{"formula": "(332) Zn₆SbAs₃ surface", "sg": "Ia3̄, No. 206", "xc": "r2SCAN+rVV10", "remark": "perhaps lowered by a distortion", "surface energy σ [J m⁻²]": 0.52}
{"formula": "pyrochlore V₂Lu₂O₇", "sg": "Fd3̄m, No. 227", "xc": "r2SCAN+U fit to orders", "width of the magnon spectrum from mapping the energies of magnetic orders onto a spin model [meV]": 59, "Weiss temperature θ from a fit to spin-configuration energies [K]": 86, "mean-field Curie temperature from energy mapping [K]": 86, "spin-wave stiffness D from energy mapping [meV Å²]": 103, "measured": "Curie-Weiss temperature = 97.4 K (from the high-temperature magnetic susceptibility, on a powder)"}
{"formula": "V₂TaZrSe₆", "sg": "R3̄, No. 148", "xc": "r2SCAN+rVV10", "crystallographic density D_x [g/cm³]": 6.53, "decomposition energy ΔE_d (compound minus competing phases) [meV/atom]": 109, "cohesive energy of the solid [eV atom⁻¹]": 5.13, "DOS at the Fermi level [per eV per atom]": 0.22}
{"formula": "Bi₃O₄", "sg": "P1̄, No. 2", "xc": "r2SCAN+rVV10", "cell volume per atom [Å^3/atom]": 17.3}
{"formula": "V2FeIr", "sg": "P4/mmm", "xc": "r2SCAN", "maximum atomic magnetic moment μ_max [μ_B]": 2.30, "magnetization [T]": 0.11, "magnitude of the spin polarization at the Fermi level [%]": 31}
{"formula": "Fe₆O₁₁H₄", "sg": "C2, No. 5", "xc": "r2SCAN+U+rVV10", "cell volume per atom [Å^3/atom]": 8.9}
{"formula": "CrPtO₄", "sg": "I4₁md, No. 109", "xc": "r2SCAN", "cell volume per atom [Å^3/atom]": 10.2}
{"formula": "(101̄1) Ru₂Fe₂Li₂O₉ surface", "sg": "P3̄c1, No. 165", "xc": "r2SCAN", "surface energy σ [J m⁻²]": 1.22}
{"formula": "Ga₂CuPS₂", "sg": "I4̄m2, No. 119", "xc": "r2SCAN+rVV10", "crystallographic density D_x [g/cm³]": 4.35, "decomposition energy ΔE_d (compound minus competing phases) [meV/atom]": 19, "cohesive energy of the solid [eV atom⁻¹]": 3.94}
{"formula": "calcite-type iron borate", "xc": "HSE06", "mean AM spin splitting at the HSE06 level [eV]": 0.065}
{"formula": "Pt₂Sc₅", "sg": "C2/c, No. 15", "xc": "r2SCAN", "cell volume per atom [Å^3/atom]": 21.8}
{"formula": "Ga3Al5O12", "sg": "P-1", "xc": "r2SCANh", "theoretical minimum direct energy gap [eV]": 6.30, "crystallographic density D_x [g/cm³]": 5.03, "decomposition energy ΔE_d (compound minus competing phases) [meV/atom]": 16}